Computed values

hexagonal close-packed Zr, (10-10)-plane biaxial strain: +3% by r2SCAN (remark: doubtful) => mean magnitude of the group velocity on the Fermi surface 3.196 10⁵ m/s, elastic strain energy 22.36 meV atom⁻¹
simple cubic Bi [Pm-3m, No. 221] by vdW-DF-cx (remark: doubtful) => mean magnitude of the group velocity on the Fermi surface 16.71 10⁵ m/s
Ni$_2$SeS [P-6m2, No. 187], +1.8% [1-100]/[0001] shear strain by LDA => mean magnitude of the group velocity on the Fermi surface 3.925 10⁵ m/s, elastic strain energy 0.048 meV atom⁻¹, shearing stress 0.093 GPa
hexagonal PtPb by WC (remark: doubtful) => mean magnitude of the group velocity on the Fermi surface 7.398 10⁵ m/s
AuSbSn$_2$ [P-3m1, No. 164] by PBE (remark: doubtful) => mean magnitude of the group velocity on the Fermi surface 9.757 10⁵ m/s
MoVN$_2$ (molybdenum vanadium nitride) [P4/mmm, No. 123], P = 20 GPa by WC => mean magnitude of the group velocity on the Fermi surface 4.734 10⁵ m/s
CuGaO$_2$ (copper gallium oxide) [I4mm, No. 107], P = 8 GPa by PBE+D3(BJ) => mean magnitude of the group velocity on the Fermi surface 5.213 10⁵ m/s
PdAu [R-3m], +2.4% uniaxial strain along [1-100], other dimensions held by PBE => mean magnitude of the group velocity on the Fermi surface 4.801 10⁵ m/s, elastic strain energy 5.663 meV atom⁻¹, applied uniaxial stress (σ > 0 for tension) 4.415 GPa
Mn2STe [P3m1], on the lattice of Cd2STe by PW91 => mean magnitude of the group velocity on the Fermi surface 1.411 10⁵ m/s, maximum local spin moment 4.367 Bohr magnetons
SnCdSe$_2$ (tin cadmium selenide) [P4/mmm, No. 123], under uniaxial strain of +2.4% in the [001] direction by MS2 (remark: doubtful) => mean magnitude of the group velocity on the Fermi surface 6.745 10⁵ m/s
HfWSbP [Imm2, No. 44], (001)-plane biaxial strain: -2.4% by PBE (remark: doubtful) => mean magnitude of the group velocity on the Fermi surface 4.471 10⁵ m/s
Ag$_2$CuIn intermetallic [P3m1, No. 156], P = 5 GPa by LDA (remark: doubtful) => mean magnitude of the group velocity on the Fermi surface 9.021 10⁵ m/s
Mg [Fm-3m] by LDA (remark: doubtful) => mean magnitude of the group velocity on the Fermi surface 11.58 10⁵ m/s
In$_2$TeS [P4/mmm, No. 123] by r2SCAN (remark: doubtful) => mean magnitude of the group velocity on the Fermi surface 7.146 10⁵ m/s
Heusler MnFe$_2$Al by PBE (remark: not the ground state) => mean magnitude of the group velocity on the Fermi surface 1.226 10⁵ m/s, maximum local spin moment 2.131 Bohr magnetons
Pd2AgLi [Fm-3m], on the lattice of Pd2AgCu by LDA => mean magnitude of the group velocity on the Fermi surface 3.241 10⁵ m/s
La$_3$Mg intermetallic [Pm-3m, No. 221] by LDA => mean magnitude of the group velocity on the Fermi surface 3.997 10⁵ m/s
HfMoN$_2$ (hafnium molybdenum nitride) [P-3m1, No. 164] by PBE => mean magnitude of the group velocity on the Fermi surface 3.660 10⁵ m/s
L12 PdCu$_3$ [Pm-3m, No. 221] by WC+SOC (remark: doubtful) => mean magnitude of the group velocity on the Fermi surface 6.886 10⁵ m/s
rock-salt LaSb by PBE => mean magnitude of the group velocity on the Fermi surface 6.031 10⁵ m/s
Cd [Im-3m, No. 229] by PW91 (remark: doubtful) => mean magnitude of the group velocity on the Fermi surface 14.03 10⁵ m/s, structural energy difference ΔE relative to the hcp phase 69.71 meV atom⁻¹
SiSn [P-3m1, No. 164] by r2SCAN (remark: doubtful) => mean magnitude of the group velocity on the Fermi surface 4.285 10⁵ m/s
PtCu intermetallic [Cmmm, No. 65] by PW91 => mean magnitude of the group velocity on the Fermi surface 7.452 10⁵ m/s
alpha-Ta$_2$C, (0001)-plane biaxial strain: +1% by WC (remark: doubtful) => mean magnitude of the group velocity on the Fermi surface 4.023 10⁵ m/s
BaGd [Pm-3m], +1% biaxial strain in the (001) plane by LDA => mean magnitude of the group velocity on the Fermi surface 1.371 10⁵ m/s, maximum local spin moment 6.838 Bohr magnetons, elastic strain energy 0.188 meV atom⁻¹, mean in-plane stress (negative in compression) 0.069 GPa
NiAl$_2$ intermetallic [P-3m1, No. 164], under uniaxial strain of -0.8% in the [0001] direction by PBEsol (remark: doubtful) => mean magnitude of the group velocity on the Fermi surface 5.879 10⁵ m/s
In$_2$AgSn intermetallic [P-3m1, No. 164], in the unit cell of In$_2$CuSn by PBE (remark: doubtful) => mean magnitude of the group velocity on the Fermi surface 9.009 10⁵ m/s
hcp Ru [P63/mmc] by PBEsol => mean magnitude of the group velocity on the Fermi surface 6.937 10⁵ m/s, unscreened plasma energy averaged over polarisation directions 8.906 eV, Drude plasma frequency for light polarized in the basal plane 8.560 eV, c-axis Drude plasma frequency 9.561 eV, ρ$_{0λ}$ averaged over transport directions 4.582 10⁻¹⁶ Ω m², bulk resistivity × MFP, basal plane 5.115 10⁻¹⁶ Ω m²; vs observed: Ru (P63/mmc): product of resistivity and mean free path = 5.06 10⁻¹⁶ Ω m² (film, by Fuchs' model, Fuchs-Sondheimer fit of resistivity against thickness)
MnCo$_3$ intermetallic [P4/mmm, No. 123], (001)-plane biaxial strain: -2% by PBEsol => mean magnitude of the group velocity on the Fermi surface 2.231 10⁵ m/s, electron spin polarization in an energy window around E$_F$ -18.00 %, maximum local spin moment 2.909 Bohr magnetons, elastic strain energy 5.363 meV atom⁻¹, mean in-plane stress (negative in compression) -3.789 GPa; vs observed: unstrained Co0.75Mn0.25 (alloy, Fm-3m): ordered moment = 0.6 μB (for Co, average moment)
AuSb$_2$ (gold antimonide) [Fm-3m, No. 225], in the unit cell of AuGa$_2$ by LDA (VWN)+SOC (remark: doubtful) => mean magnitude of the group velocity on the Fermi surface 9.432 10⁵ m/s
MnTe (manganese telluride) [P6$_3$/mmc, No. 194] by AM05 => mean magnitude of the group velocity on the Fermi surface 3.369 10⁵ m/s, maximum local spin moment 3.789 Bohr magnetons; vs observed: ordered moment = 4.62 μB (for Mn, at 2 K, by neutron diffraction, on a single crystal)
NiSc intermetallic [Pm-3m, No. 221], (001)-plane biaxial strain: +3% by MS2 => mean magnitude of the group velocity on the Fermi surface 5.756 10⁵ m/s